- FeCoPtNi [Pmmm, no. 47], uniaxial ε_[010] = +2%, ε⊥ = 0: GGA-PBEsol net magnetic moment μ 1.39 μB per atom; vs measured: unstrained Fe0.25Co0.25Ni0.25Pt0.25 (alloy, Fm-3m): saturation moment per atom 1.456 μB (50 K, isothermal magnetization curve)